Simulation summary

* MgZn3O4 (Cm), Sn substituting for Zn (site 3 of 3), 1 in 18: HSE06@PBE calculated widest gap near the Fermi level 2.091 eV, calculated gap between filled and empty levels 1.204 eV [expt.: Mg0.25Zn0.75O (alloy, wurtzite, P63mc): band gap = 3.8 eV (film, 300 K, optical absorption)]
* Zn₃CdGe₂Si₂O₁₂ (P1): mBJ electron effective mass 0.36 m_e
* KScHf₂O₆ (Pmm2): GGA-PBE calculated band gap 3.63 eV
* TiNbGe₂Si₂ (100) (C2), 8.5 Å film: GGA-PBE work function 4.10 eV
* Y6GaC2Pb (P4/mmm): LDA formation energy -0.61 eV/atom
* In₂GaAl₃N₆ (P3m1), Se substitutional on N (SeN) (site 6 of 6), 1 in 18: r²SCAN substitution energy 2.34 eV
* TiSi (Fm-3m): GGA-PBEsol volume 16.0 Å³/atom
* ordered GaP₀.₅As₀.₅ (Pmn2₁): GFN1-xTB (tight binding) shear modulus (Hill average) 32.82 GPa, Young's modulus (Hill average) 83.74 GPa, Poisson's ratio (Hill average) 0.276, Vickers hardness (empirical estimate) 4.955 GPa, longitudinal speed of sound in a polycrystal 4.914 km/s, transverse speed of sound in a polycrystal 2.734 km/s
* ScVC₂ (112̄0) (R3̄m), 6.1 Å film: GGA-PBE surface energy 2.30 J/m2
* WSeS (tungsten sulfide selenide) (P6̄m2), Sb substitutional on S (SbS) (site 1 of 2), 1 in 12: GGA-PBE (remark: doubtful) net spin moment of the cell 0.157 μB, largest spin moment on one atom 0.062 μB
* Sn₃GeTe₃SSe₄, 2D sheet: LDA (remark: doubtful) work function 5.19 eV
* MoSi₃C₄ (P3m1), neutral C monovacancy (VC) (site 3 of 4), 32-atom cell, from the pure elements: LDA (remark: doubtful: it includes the strain energy of another functional's geometry) formation energy 1.63 eV
* MgCd2Zn2Te5 (R3m): r²SCAN hole mass (harmonic mean over directions) 0.306 m_e
* α-dibismuth triselenide: GGA-PBEsol calculated gap between filled and empty levels 0.085 eV
* ScCu₂N₂Cl (P6̄m2), Sr substitutional on Sc (SrSc), 1 in 4: r²SCAN lattice constant a 3.229 Å, lattice constant c 8.880 Å, mean distance from the doped site to its 6 nearest neighbours 2.463 Å, change in volume per atom 3.905 %
* β-trigermanium tetranitride: LDA calculated band gap 1.99 eV
* TaWMo (Fmm2), (100) surface, 6.4 Å film: GGA-PBEsol calculated band gap 0.00 eV
* FeCo₂ (0001) (P3̄m1), 12.1 Å film: PBE+D2 density of states within about 0.2 eV of the Fermi level 1.205 states/eV per atom, spin polarisation near the Fermi level -68.05 %, largest spin moment on one atom 2.446 μB
* Na2CuTiS4 (P-6m2), V substituting for Ti, 1 in 4: GGA-PBEsol (remark: doubtful) density of states within about 0.4 eV of the Fermi level 0.547 states/eV per atom
* AlCu (P-6m2), Co substituting for Cu, 1 in 18: optB88-vdW (remark: doubtful: it includes the strain energy of another functional's geometry) substitution energy -0.77 eV
* delta1-molybdenum mononitride: GGA-PBE lattice constant a 2.873 Å, lattice constant c 2.852 Å, density 8.954 g/cm³, mean distance to the nearest neighbour 2.188 Å, shortest distance between two atoms 2.188 Å [expt.: a = 2.86, c = 2.804 Å (WC type); MoN (phase not stated): density = 9.18 g/cm³]
* willemite-II trisilicon tetranitride, Ga substitutional on Si (GaSi), 8.33% Ga: PBE+D3(BJ) (remark: doubtful) net spin moment of the cell 0.006 μB, largest spin moment on one atom 0.000 μB
* MgPt₂Al, thin (001)-oriented layer, about 10 Å thick (on the ordered crystal's own axes): LDA+SOC work function 4.11 eV
* A15 Nb₃Pb, neutral Pb-on-Nb antisite defect (PbNb), 32-atom cell, Pb-rich: GGA-PBE formation energy 1.29 eV